At the HSE06 hybrid DFT level, K3Ta2BiO9 (P-3m1) (+2.25% biaxial strain in the (0001) plane) shows an a of 5.831 Å, a unit-cell edge length c of 6.877 Å, a calculated density of 6.824 g cm⁻³, a mean nearest-neighbour distance of 2.174 Å, a shortest bond length from O to its first coordination sphere of 1.993 Å and a largest O–ligand distance in the first coordination shell of 2.099 Å. According to DFT-LDA, In6P5As (P-4m2) has a calculated min. direct gap of 0.171 eV. According to r2SCAN-L, B3 beryllium selenide has a calculated E_gap of 3.0 eV. Experiment gives it a band gap of 4.0 eV. At the HSEsol level, Zn4GeSe5 (I4) shows a calculated E_gap of 1.2 eV. At the r2SCAN meta-GGA level, Ca4OS3 (Pmn21) (+3.6% shear deformation between [100] and [010]) (remark: without LO-TO splitting) shows a top zone-centre optical mode of 380 1/cm. At the DFT (PBEsol) level, copper silver cobalt bromide (CuAgCoBr4) (I-4) ([110] axis strained uniaxially by +1.5%) shows a max. atomic spin moment m_s of 2.282 μB, an energy difference ΔE with respect to the unstrained lattice of 0.317 meV per atom and a uniaxial stress σ (positive in tension) of 0.259 GPa. According to r2SCAN meta-GGA, Sn4PbSeTe4 (R3m) has a CBM effective mass of 0.22 m_e. According to HSE06 hybrid DFT, cesium gold copper arsenide (Cs4AuCuAs2) (C2/m) (at 6 GPa) has a calculated min. direct gap of 1.453 eV. At the HSE06 hybrid DFT level, lanthanum yttrium oxide (La4Y2O9) (P-3m1) shows a calculated min. direct gap of 5.405 eV. According to DFT (PBEsol), B3PAsSb (P3m1) ([0001] axis strained uniaxially by +0.8%) has an energy difference ΔE with respect to the unstrained lattice of 0.891 meV per atom and a uniaxial stress σ (positive in tension) of 2.499 GPa. At the HSE06 hybrid DFT level, intermetallic HfAgZn (P-6m2) (remark: without LO-TO splitting) shows a top zone-centre optical mode of 188 1/cm. According to PET-OMat-S (machine-learned potential), cadmium boride (Cd2B) (P-3m1) has a lowest ω_opt(Γ) (< 0 if imaginary) of 31.05 1/cm. At the PET-OMat-S (machine-learned potential) level, intermetallic Cr2RhAu5 (I4/mmm) shows a G_VRH of 36.21 GPa, a polycrystalline Young's modulus (Hill) of 98.94 GPa, a C11 of 168.7 GPa, a C12 of 89.61 GPa, a C13 of 110.5 GPa and a C33 of 149.5 GPa. According to HISS, francium indium selenide (FrInSe2) (R-3m) has a calculated E_gap of 2.1 eV. According to SOGGA, Al4NP2Sb (P-4m2) (remark: without LO-TO splitting) has a top zone-centre optical mode of 476 1/cm. According to Tersoff (force field), SiGe (P63mc) (+1% (10-10) biaxial strain) (remark: without LO-TO splitting) has a top zone-centre optical mode of 443 1/cm. When Si0.5Ge0.5 (diamond-type random alloy, Fd-3m) is measured, the highest zone-centre phonon is 490 cm⁻¹ (film, 300 K, Raman scattering). At the r2SCAN meta-GGA level, PbCd2S3 (Imm2) (+3% uniaxial strain along [001]) shows a lowest ω_opt(Γ) (< 0 if imaginary) of 24.78 1/cm, a mean electronic dielectric constant ε_∞ of 5.829 and a mean long-wavelength refractive index of 2.414. At the r2SCAN meta-GGA level, intermetallic Gd4Pd3PtBi4 (P-43m) (remark: without LO-TO splitting) shows a top zone-centre optical mode of 140 1/cm. At the MEAM (force field) level, Cr3Si-type V3Pt shows an average volume per atom of 14 Å^3/atom. Experimentally, it has a volume of 13.89 Å³/atom (diffraction). According to r2SCAN meta-GGA, silica (I-4) has an average volume per atom of 16 Å^3/atom. Measurements on SiO2 (P3221) find a volume of 12.55 Å³/atom (diffraction). At the DFT (PBEsol) level, intermetallic V3Sn (P4/mmm) shows a bulk resistivity at room temperature of 39 uOhm cm. At the PET-OMat-S (machine-learned potential) level, Rh2CuAl9 (P-3m1) (remark: without LO-TO splitting) shows a top zone-centre optical mode of 381 1/cm. According to HSE06 hybrid DFT, RbClF2 (R-3m) has a calculated min. direct gap of 5.497 eV. According to HSE06 hybrid DFT, GaAlInB2N5 (Cm) (remark: doubtful: it includes the strain energy of another functional's geometry) has an enthalpy of mixing ΔH_mix from the Cm end members GaAl2B2N5 and GaIn2B2N5 of 37.18 meV per atom.